Compound  Symmetry  Case  experiment  Method  Atomic volume [A^3/atom]
AlBN2  Pmc21  at 6 GPa  -  PET-OMat-S (machine-learned potential)  8.0
SrCaNI  P-3m1  -  -  DFT-PBEsol  24.0
monoclinic As₂BaHfO₈  C2/m  -  -  DFT-r2SCAN  15.9
rhombohedral C₄Si₃Ti  R3m  -  -  GFN1-xTB (tight binding)  11.3
trigonal Hf₃S₆Se₄Zr₂  P3m1  at a pressure of 2 GPa  -  rVV10  22.9
cubic GaTaTiW  F4̄3m  -  -  SCAN+rVV10  15.9
RbCuO2  Cmcm  -  volume 19.50 Å³/atom (diffraction)  DFT-r2SCAN  19.4
cubic GeSr₂  Fm3̄m  -  GeSr2 (Pnma): volume 33.67 Å³/atom (diffraction)  DFT-HSE06  37.7